First-principles data

tetragonal Rh₂HfAl(112) [I4/mmm, tetragonal] by the study of adsorption in HSE06+D4 (starting from r2SCAN's structures) → adsorption energy of hydrogen from HSE06 with the D4 dispersion correction -0.77 eV, adsorption energy of sulfur from HSE06 with the D4 dispersion correction -2.32 eV, HSE06-D4 adsorption energy of H relative to that of S 1.55 eV
2H-TaS₂, nonmagnetic calculation by r2SCAN+rVV10 → shear elastic modulus 34.6 GPa, E-modulus 85.6 GPa
cubic Sc₃BiO [Pm3̄m, cubic] by r2SCAN+rVV10 → volume 18 Å^3/atom
face-centered cubic Co(110) by r2SCAN meta-GGA → work function φ 4.5 eV [experiment: Co (fcc, Fm-3m): work function 5 eV]
Hf2MoSi2 [P4/mbm] by r2SCAN meta-GGA → ρ_0λ 32.5 10⁻¹⁶ Ω m², ρλ along the best axis 32.5 10⁻¹⁶ Ω m², resistivity times electron mean free path along the axis where the product is largest 32.6 10⁻¹⁶ Ω m², spin polarization P of the electric current (P < 0 for minority spin) 0.00 %
wadsleyite (Mg2SiO4) [Imma], compare: structure by DFT-LDA → volume in the local-density approximation 9.34 Å^3/atom, E_form calculated within the LDA -3.141 eV atom⁻¹ [experiment: volume 9.61 Å³/atom (diffraction), formation enthalpy -2139 kJ/mol (wadsleyite, 298 K)]
orthorhombic La₄Pd₃Sn [Pmm2, orthorhombic] by r2SCAN+rVV10 → bulk modulus B_0 68 GPa
rhombohedral Mo₃₁SbO₄₈ [R3, rhombohedral] by r2SCAN+U → formation energy from the elements -1.9 eV atom⁻¹
tetragonal Hf₂Pd₃Cu(110) [P4mm, tetragonal] by RPBE → H adsorption energy (RPBE) -0.33 eV
Mn12Ge5 [R32], (01-12) surface by r2SCAN meta-GGA → molecular H₂O adsorption energy (DFT, r2SCAN) -0.70 eV
trigonal Hf₅ZrN₆ [P3m1, trigonal] by r2SCAN meta-GGA → bulk modulus B_0 273 GPa
InSn2Bi [I-42d], (103) surface by r2SCAN+rVV10 → work function φ 4.0 eV
TcAl6 [Cmcm] by DFT-LDA → formation energy from the elements -0.3 eV atom⁻¹
triclinic Pb₂P₂O₇ [P1̄, triclinic] by HSE06 hybrid DFT → ε_inf 3.36, frequency of the lowest Γ-point optical mode 23 cm^-1, maximum phonon frequency ω_max at Γ (with NAC) 1203 cm^-1
rock salt DyS by r2SCAN meta-GGA → formation energy from the elements -2.3 eV atom⁻¹
Cu2ZnGeTe3S [Cm], (010) surface by r2SCAN meta-GGA (remark: on the ZnGeTeS side of (010), C next to Zn, H to Te and Zn) → dissociative adsorption barrier of gas-phase CH₄ (r2SCAN) 1.862 eV, E_a(CH₄* dissociation, r2SCAN) 1.96 eV, r2SCAN transition-state energy for CH₄ dissociation 1.86 eV
ScGa15As12P4 [R3m] by r2SCANh → volume 22 Å^3/atom
orthorhombic Pr₂AuP₃(213) [Pnma, orthorhombic] by r2SCAN meta-GGA → work function φ 4.1 eV
φ-Mn₃Al₁₀(101̄0), slab: large by r2SCAN meta-GGA → E_ads(F) from r2SCAN -1.795 eV
tetragonal ZrRh₂Au(212) [P4/mmm, tetragonal] by r2SCAN meta-GGA → E_surf 2.1 J/m^2
tetragonal La₄Ni₂Ru [I4̄2d, tetragonal] by r2SCAN meta-GGA → net magnetic moment μ 0.0 μB per atom
cubic Ni₅S₈ [F4̄3m, cubic] by r2SCAN meta-GGA (remark: the magnetic order is undecided) → net magnetic moment μ 0.0 μB per atom
B-Ta2O5 [C2/c], interstitial F by the study of a defect in DD-RSH-CAM (with r2SCAN's lattice and size correction) → DD-RSH-CAM donor transition level below the conduction band minimum 2.99 eV, DD-RSH-CAM acceptor ionisation energy of the defect, measured from the valence band edge 2.72 eV, deepest defect level from the nearest band edge (DD-RSH-CAM) 2.72 eV
hexagonal MgFe₆Ge₆ [P6/mmm, hexagonal] by r2SCAN meta-GGA → largest atom-resolved magnetic moment 2.49 μ_B, magnetization 0.00 T, modulus of the electron spin polarization P(E_F) 0.00 %, min(E_non-FM) − E_FM -32 meV per magnetic atom [experiment: ordered moment 1.59 μB (for Fe, powder neutron diffraction)]